First-principles data

- ScBiSe3 (space group P21/m), (010) surface, 3.9 Å film: HSE calculated smallest direct gap 2.593 eV
- Sn4SSe7 (space group Cm), sheet, 2 layers: GGA-PBEsol calculated smallest direct gap 0.776 eV
- Cd2Zn3S2Te3 (space group R3m), (11-20) surface, 6.3 Å film: HSE calculated smallest direct gap 2.510 eV
- Bi2Te2Se (space group P2_1/m), (010) surface, 4.3 Å film: HSE12s calculated smallest direct gap 1.087 eV; vs lab value: bulk Bi2Te2Se (kawazulite, rhombohedral tetradymite-type, R-3m): band gap 0.3 eV (single crystal, 295 K, infrared reflectance with Kramers-Kronig analysis)